DFT results

| crystal | space group | functional | theoretical energy band gap [eV] | measured |
|---|---|---|---|---|
| CdYCsSe3 | No. 63 | HSE06 | 3.14 | optical gap = 2.54 eV (for light along the 11.1 Å axis, at an unstated temperature, by optical absorption, on a single crystal) |